| Crystal | Symmetry | Functional | Remark | Result | expt. |
|---|---|---|---|---|---|
| orthorhombic MnFeGaO4 | #74 | HSE06 | - | largest atomic moment 4.03 μB; magnetisation 0.00 T; lead of parallel spins over the best other order -115 meV per magnetic atom | MnFeGaO4 (spinel, Fd-3m): saturation moment per atom = 0.0786 μB (slowly cooled) |
| tetragonal MnCoAl2 | #123 | r2SCAN | - | largest atomic moment 2.90 μB; magnetisation 0.60 T; size of the spin polarisation at Fermi level 10 %; lead of parallel spins over the best other order 58 meV per magnetic atom | - |
| monoclinic Li4Al3Cr3Sb2O16 | #8 | r2SCAN+U | - | largest atomic moment 2.42 μB; magnetisation 0.00 T; lead of parallel spins over the best other order -18 meV per magnetic atom | - |
| orthorhombic MoIrSi | #62 | r2SCAN | - | largest atomic moment 0.61 μB; magnetisation 0.00 T; size of the spin polarisation at Fermi level 0.00 %; lead of parallel spins over the best other order -10 meV per magnetic atom | - |
| CuMn2O6 | Pnnm | r2SCAN+U | - | largest atomic moment 2.53 μB; magnetisation 0.42 T; size of the spin polarisation at Fermi level 100 %; lead of parallel spins over the best other order -99 meV per magnetic atom | - |
| rhombohedral ScVO3 | #148 | HSE06 | the magnetic order is undecided | largest atomic moment 1.55 μB; magnetisation 0.00 T; lead of parallel spins over the best other order -1 meV per magnetic atom | - |
| orthorhombic Ti2Fe3Pt3 | #47 | r2SCAN | - | largest atomic moment 2.81 μB; magnetisation 0.60 T; size of the spin polarisation at Fermi level 86 %; lead of parallel spins over the best other order 88 meV per magnetic atom | - |
| tetragonal Mn3Ni9Ga4 | #123 | r2SCAN | - | largest atomic moment 3.62 μB; magnetisation 0.95 T; size of the spin polarisation at Fermi level 0.00 %; lead of parallel spins over the best other order 24.3 meV per magnetic atom | - |
| monoclinic Mn2Sn3O8 | #12 | r2SCAN+U | - | largest atomic moment 4.14 μB; magnetisation 0.00 T; lead of parallel spins over the best other order -1 meV per magnetic atom | - |
| hexagonal ScMnSi | #189 | r2SCAN | - | largest atomic moment 3.39 μB; magnetisation 0.00 T; size of the spin polarisation at Fermi level 0.00 %; lead of parallel spins over the best other order -71 meV per magnetic atom | - |
| hexagonal Ti2MnFe3 | #194 | r2SCAN | - | largest atomic moment 2.87 μB; magnetisation 1.00 T; size of the spin polarisation at Fermi level 32 % | - |
| rhombohedral silver chromium disulfide (AgCrS2) | #160 | r2SCAN | - | largest atomic moment 2.76 μB; magnetisation 0.00 T; lead of parallel spins over the best other order -3 meV per magnetic atom | ordered moment = 2.66 μB (for Cr, 1.5 K, neutron powder diffraction) |